1. alpha-quartz SiO2 [P3221]: MACE-MPA-0 (machine-learned potential) volume 13.4 A^3/atom [experiment: volume = 12.54 Å³/atom (diffraction)]
2. Ga3PAs2 [Cm], -2% uniaxial strain along [010]: MACE-MPA-0 (machine-learned potential) (remark: without LO-TO splitting) top zone-centre optical mode 341 cm⁻¹
3. tetragonal GeO2, at 7.5 GPa: GW (G₀W₀@LDA) computed band-gap energy 4.15 eV [experiment: GeO2 (rutile, P42/mnm) at ambient pressure: band gap = 4.6 eV (single crystal, spectroscopic ellipsometry)]
4. BaCaZr2O6 [P4/mmm], on the lattice of BaSrZr2O6: DFT (PBE) (remark: doubtful) orientationally averaged effective hole mass (harmonic average) 1.283 m0
5. trigonal WVSe2Te2 [No. 156]: MACE-MPA-0 (machine-learned potential) (remark: doubtful: it includes the strain energy of another functional's geometry) formation energy -0.40 eV atom⁻¹
6. trigonal PtReSe4 [No. 156], at 0.5 GPa: DFT-LDA magnetization M 0.15 μB per atom
7. VCrCl6, 2D form, -0.5% uniaxial strain in its plane, at right angles to a shortest lattice vector: DFT (PBE) (remark: doubtful: the cells may differ in a second way, such as a distortion that only some of them made, so their differences needn't come from the stated change) E_strained − E_unstrained -4.124 meV per atom, uniaxial stress (tension positive) -0.060 N/m
8. monoclinic PtSSe [No. 12]: PBE+D3(BJ) (remark: doubtful) average DOS within approximately ±0.2 eV of the Fermi level 0.145 states/eV per atom
9. orthorhombic Cu2InGaO4 [No. 58], +2% biaxial strain in the (100) plane: PBE0 computed lowest direct band-gap energy E_dir 2.386 eV
10. orthorhombic SrCo2O3 [No. 65]: DFT (PBE) formation energy -1.42 eV atom⁻¹
11. Sn5Se2Te3 [R-3m], +2.4% uniaxial strain along [0001]: DFT-LDA E_strained − E_unstrained 1.925 meV per atom, uniaxial tensile stress (negative in compression) 0.934 GPa
12. monoclinic InPS2Te2 [No. 5], -2% biaxial strain in the (001) plane: GW (G₀W₀@PBE) computed band-gap energy 0.82 eV
13. hexagonal WMoTe4 [No. 187]: PBE0@PBE computed band-gap energy 1.76 eV
14. orthorhombic GeSiO4 [No. 65], -2% biaxial strain in the (100) plane: GW (G₀W₀@PBE) computed band-gap energy 6.22 eV
15. FeI2, 2D form, +2% biaxial strain in its plane: DFT (PBE) (remark: not the ground state) ⟨d_NN⟩ 2.848 angstrom, vertical distance between the top and bottom atoms 3.166 angstrom, d_min(Fe–first shell) 2.848 angstrom, first-shell Fe bond distance (max.) 2.848 angstrom
16. Mn3Al [I4/mmm], +1% biaxial strain in the (001) plane: r2SCAN meta-GGA (remark: doubtful) volume 13.5 A^3/atom
17. Ti2MoCN2 [P3m1]: PET-OMAD-S (machine-learned potential) lowest optical-branch frequency at the BZ center (negative for an imaginary mode) 126.3 cm⁻¹
18. Te [Pm-3m]: PBE+D3(BJ) volume 31.3 A^3/atom [experiment: Te (P3121): volume = 33.99 Å³/atom (diffraction)]
19. tetragonal TeI2 [No. 136]: PBE+D3+SOC volume 45.9 A^3/atom
20. cubic Fe4P [No. 215]: AM05 magnetization M 1.56 μB per atom
21. orthorhombic Sn2Si3Ge5 [No. 44]: DFT-LDA (remark: without LO-TO splitting) top zone-centre optical mode 400 cm⁻¹
22. trigonal ScGa2Al3N6 [No. 156]: MACE-MPA-0 (machine-learned potential) lowest optical-branch frequency at the BZ center (negative for an imaginary mode) 52.23 cm⁻¹
23. SnPb3Si [R3m]: PET-MAD-S 1.6 (machine-learned potential) lowest optical-branch frequency at the BZ center (negative for an imaginary mode) 17.49 cm⁻¹
24. orthorhombic ZrTi2TaVN5 [No. 44]: DFT-LDA magnetization M 0.01 μB per atom